DFT results

At the optB88-vdW level, TaTi2Ge2Si4 (P2) shows a heat of formation of -0.36 eV atom⁻¹.
According to DFT (PBE), orthorhombic ZnSiN2 (010) (Pna21) (slab thickness = 9.5 Å) has an average nearest-neighbor distance of 1.792 angstrom, a film thickness t from the outermost nuclear positions of 8.346 angstrom and a shortest interatomic contact of 1.663 angstrom.
At the DFT-LDA level, a sheet of CdInAlS4 (R3m) (2 layers) (remark: doubtful) shows an electron affinity of 4.75 eV.
According to MACE-MPA-0 (machine-learned potential), marcasite FeTe2 has a V/N of 20.6 Å3/atom. In the lab, FeTe2 (Pnnm) shows a volume of 21.44 Å³/atom (diffraction).
According to DFT (PBE), a two-dimensional (2D) nanosheet of Cr2ICl2Br3 has a hole eff. mass (directional harmonic avg.) of 3.393 mₑ and a maximum local spin moment of 2.771 Bohr magnetons.
According to DFT (PBEsol), LiAgF2 (11-20) (P63/mmc) (slab thickness = 5.9 Å) has an ionisation energy of 6.21 eV.
According to PET-OMat-S (machine-learned potential), FeCoPd (100) (I4mm) (slab thickness = 5.6 Å) has a surface energy of 1.77 J/m2.
According to HSEsol, SrBaH4 (101) (P4/mmm) (slab thickness = 14.1 Å) has a theoretical band-gap energy of 1.93 eV.